Computed values

CaPdCu (Imma, no. 74) was studied in HSE12s, where its cell volume per atom equals 18.5 Å³/atom.
Within hybrid DFT (HSE06), ZrTe (P-6m2, no. 187) is found to have a cell volume per atom of 23.7 Å³/atom. In the lab, it shows a volume of 23.68 Å³/atom (diffraction).